When the half-Heusler ScPdBi (100) surface is calculated with r2SCAN (remark: may be polar), the γ_surf is 1.2 J/m2. We ran r2SCAN on cubic Co7Pt (space group Fm-3m) and found that its ΔE_f is 0.0 eV atom⁻¹. When rhombohedral ZrIBr (space group R3m) (temperature: 300) is calculated with r²SCAN+rVV10, the c-axis lattice thermal conductivity at 300 K from the Boltzmann transport equation with r2SCAN is 1.20 W/m-K. When monoclinic K2AuAsS4 (space group P21/m) is calculated with TASK, the theoretical energy difference ΔE_g between the smallest direct and fundamental band gaps in TASK is 0.00 eV. We ran r²SCAN+U on cubic Cu2O (space group Fd-3m) and found that its atomic volume is 25 Å³/atom. In the lab, Cu2O (Pn-3m) shows a volume of 12.97 Å³/atom (diffraction). When Tb2OBr3 (space group C2/m) is calculated with HSE06 (remark: 4f levels left out), the theoretical energy gap is 1.5 eV. When tetragonal CaScAg2 (space group P4/mmm) is calculated with PBEsol, the K_0 is 60 GPa. When triclinic Bi3As5O12 (space group P1) is calculated with r²SCAN+D4, the theoretical minimum vertical gap between the valence and conduction bands is 3.56 eV. When the monoclinic Ag2MgGeTe4 (032) surface (space group Pc) is calculated with r²SCAN+rVV10, the γ_surf is 0.4 J/m2. We ran r2SCAN on monoclinic SrCa(O2)2 (space group C2/m) and found that its atomic volume is 13 Å³/atom. When KSr3Cd2Ga3Ge18 (space group R3) is calculated with HSE06, the theoretical minimum vertical gap between the valence and conduction bands is 0.49 eV. We ran r2SCAN on Li2CuTaTe4 (space group P-42m) and found that its ΔE_f is -0.6 eV atom⁻¹. When Zn2Hf(CN2)N2 (space group P-3m1) is calculated with r2SCAN, the ΔE_f is -0.6 eV atom⁻¹. When monoclinic MgW2O6 (space group P21/c) is calculated with PBEsol, the magnetic moment per atom is 0.0 μ_B/atom. When orthorhombic Ba2Cd(BO3)2 (space group Ccce) is calculated with r²SCAN0, the magnetic moment per atom is 0.0 μ_B/atom. We ran strained cells' levels (r²SCAN, without spin-orbit coupling) on Ge4Te3S (space group R-3m) (temperature: 600, bands: hse06, carriers: electrons, doping: 19) and found that its electron deformation potential is 2.4 eV. We ran Boltzmann equation in the hybrid HSE06 on V2O3F (space group Pmma) (temperature: 300) and found that its HSE06 average phonon linewidth-to-frequency ratio at 300 K is 1.1 % and its off-diagonal share of the lattice thermal conductivity at 300 K in an HSE06 BTE calculation is 1.94 %. When ZrTe3 (space group Cmcm) is calculated with r²SCAN+D4, for the best-conducting or the mean polarisation (remark: above a zero of ε1 at 1.36 eV that is too damped to count), the energy of the lowest-lying plasmon mode for the most conducting or the mean polarization is 17.15 eV. When cubic YFe4P12 (space group Im-3) is calculated with r2SCAN, the magnetic moment per atom is 0.0 μ_B/atom. When SiTeSe (space group P21/c) (carriers: electrons) is calculated with HSE06, the minimum eigenvalue of the electron effective mass tensor at the HSE06 level is 0.74 m0, the HSE06 conduction-band effective mass in the heavy-mass direction is 1.26 m0, the assured electron density-of-states effective mass (HSE06) is 1.73 m0, the n-type Fermi surface complexity factor N_v*K* from HSE06 is 2.7, the assured electron Fermi-surface complexity factor N_v*K* at the HSE06 level is 2.7 and the minimum vertical separation between the two lowest conduction bands near the CBM (HSE06) is 0.00 eV. When arsenopyrite (FeAsS) is calculated with r²SCAN+rVV10, the atomic volume is 14 Å³/atom. Experiment gives FeAsS (P21/c) a volume of 14.62 Å³/atom (diffraction). We ran r2SCAN on MAX-phase Hf2AlC and found that its ΔE_f is -0.8 eV atom⁻¹. We ran r2SCAN on rhombohedral CoNi3Si8 (space group R-3m) and found that its D_calc is 4.97 g/cc, its energy above the lowest-energy combination of other phases is 11 meV per atom, its E_coh is 5.06 eV atom⁻¹ and its density of states at the Fermi level is 0.20 per eV per atom. When hexagonal Ba10Ge7O3 (space group P-6m2) is calculated with r2SCAN, the avg. imaginary dielectric constant from band-to-band transitions (800–2500 nm) is 10.0, the spectrally averaged (700–1350 nm) volume-normalised absorption of a small nanosphere in water is 6.6 μm² per μm³ and the spectrally averaged (400–700 nm) volume-normalised absorption of a small nanosphere in water is 13.6 μm² per μm³.